1. 3R-WS2 in R3m: GFN1-xTB (tight binding) atomic volume 16.9 Å3/atom; vs experiment: volume 17.74 Å³/atom (diffraction)
2. ordered InP0.5As0.5 in Pmn21: r2SCAN+rVV10 atomic volume 26.8 Å3/atom
3. W2Se in P4/nmm: PBE+D3(BJ) atomic volume 17.2 Å3/atom
4. ordered CuScS1.5Se0.5 in C2, pressurized to 0.5 GPa: DFT (PBEsol) atomic volume 20.9 Å3/atom